{"compound": "MgZn3S4", "space_group": "P-43m", "method": "PET-OMAD-S (machine-learned potential)", "shear modulus (Hill average) [GPa]": 27.91, "Young's modulus (Hill average) [GPa]": 73.94, "highest zone-centre vibration of the computed cell [cm⁻¹]": 360.7, "energy of mixing from ZnS and MgS in the F-43m structure [meV/atom]": 10.37, "Poisson's ratio (Hill average)": 0.325, "longitudinal speed of sound in a polycrystal [km/s]": 5.453}
{"compound": "Ru3Ir", "space_group": "P-6m2", "method": "PBEsol", "density of states within about 0.2 eV of the Fermi level [states/eV per atom]": 0.748, "mean Fermi velocity [10⁵ m/s]": 6.186, "Drude plasma energy (mean over directions) [eV]": 8.006, "Drude plasma energy (in the basal plane) [eV]": 8.343, "Drude plasma energy (along c) [eV]": 7.286, "resistivity times mean free path, ρλ (mean over directions) [10⁻¹⁶ Ω m²]": 5.224}
{"compound": "fcc elemental barium", "method": "PBEsol", "density of states within about 0.2 eV of the Fermi level [states/eV per atom]": 1.665, "mean Fermi velocity [10⁵ m/s]": 2.824, "shear modulus (Hill average) [GPa]": 4.83, "Young's modulus (Hill average) [GPa]": 12.18, "elastic constant C11 [GPa]": 10.15, "elastic constant C12 [GPa]": 7.64, "experiment": "Ba (Im-3m): shear modulus 4.84 GPa; Ba (bcc, Im-3m): Young's modulus 12.8 GPa"}
{"compound": "alpha-elemental tin", "space_group": "#227", "method": "r²SCAN", "remark": "without LO-TO splitting", "top optical phonon [cm⁻¹]": 189, "experiment": "Sn (diamond cubic (alpha-Sn), Fd-3m): highest zone-centre phonon 198 cm⁻¹ (film, 300 K, Raman spectroscopy)"}
{"compound": "tetragonal copper dialuminide", "space_group": "#123", "method": "PBE", "density of states within about 0.2 eV of the Fermi level [states/eV per atom]": 0.292}
{"compound": "smithsonite (zinc(II) carbonate)", "space_group": "#167", "system": "at 5 gigapascals", "method": "PBEsol", "shear modulus (Hill average) [GPa]": 62.11, "Young's modulus (Hill average) [GPa]": 164.5, "elastic constant C11 [GPa]": 297.7, "elastic constant C12 [GPa]": 137.3, "elastic constant C13 [GPa]": 104.9}
{"compound": "rhombohedral Ge2STe", "space_group": "#160", "system": "+1% equibiaxial strain in (0001), other strain components zero", "method": "rev-vdW-DF2", "remark": "doubtful", "hole mass (harmonic mean over directions) [m_e]": 0.259}
{"compound": "zincblende zinc monoselenide", "method": "PBEsol", "density [g/cm³]": 5.373, "mean distance to the nearest neighbour [Å]": 2.438, "lattice constant a [Å]": 5.630, "mean distance from the Zn site to its 4 nearest neighbours [Å]": 2.438, "experiment": "density 5.27 g/cm³ (zincblende), a = 5.66 Å (cF8)"}
{"compound": "tetragonal Al3BN2P2", "space_group": "#115", "method": "LDA", "remark": "doubtful: the gap is so narrow that the bands may be inverted", "mean electron mass [electron masses]": 0.36}
{"compound": "cubic GeC7", "space_group": "#215", "method": "r²SCAN", "volume [Å³ per atom]": 7.2}
{"compound": "cubic aluminium", "space_group": "#225", "method": "PBEsol", "lattice constant a [Å]": 4.020, "density [g/cm³]": 2.758, "mean distance to the nearest neighbour [Å]": 2.843, "mean distance from Al to its 12 nearest neighbours [Å]": 2.843, "experiment": "a = 4.05 Å (298 K, 99.996% purity), density 2.7 g/cm³ (fcc)"}
{"compound": "cubic Na4Cl3F", "space_group": "#221", "method": "PBEsol", "volume [Å³ per atom]": 20.1}
{"compound": "AlCu", "space_group": "R-3m", "method": "r²SCAN", "density of states within about 0.2 eV of the Fermi level [states/eV per atom]": 0.295, "mean Fermi velocity [10⁵ m/s]": 9.537, "Drude plasma energy (mean over directions) [eV]": 8.174, "Drude plasma energy (in the basal plane) [eV]": 8.550, "Drude plasma energy (along c) [eV]": 7.364, "resistivity times mean free path, ρλ (mean over directions) [10⁻¹⁶ Ω m²]": 7.971}
{"compound": "rocksalt zirconium(III) nitride", "method": "PET-OMAD-S (machine-learned potential)", "Poisson's ratio (Hill average)": 0.265, "longitudinal speed of sound in a polycrystal [km/s]": 7.513, "transverse speed of sound in a polycrystal [km/s]": 4.251, "elastic Debye temperature [K]": 618.7, "experiment": "Poisson's ratio 0.22 (sound velocity), Debye temperature 515 K (B1, calorimetric, computed per mole of metal atoms, not per mole of all atoms, low-temperature specific heat)"}
{"compound": "kotulskite (palladium monotelluride)", "system": "uniaxially strained by -1.2% along [0001]", "method": "PBEsol", "density of states within about 0.2 eV of the Fermi level [states/eV per atom]": 0.489, "mean Fermi velocity [10⁵ m/s]": 6.094, "Drude plasma energy (mean over directions) [eV]": 6.125, "Drude plasma energy (in the basal plane) [eV]": 5.607, "Drude plasma energy (along c) [eV]": 7.047, "resistivity times mean free path, ρλ (mean over directions) [10⁻¹⁶ Ω m²]": 9.284}
{"compound": "hexagonal WC", "space_group": "P-6m2", "system": "at 7.5 GPa", "method": "PET-OMat-S (machine-learned potential)", "volume [Å³ per atom]": 10.4, "experiment": "WC (P-6m2) at ambient pressure: volume 10.38 Å³/atom (300 K, diffraction)"}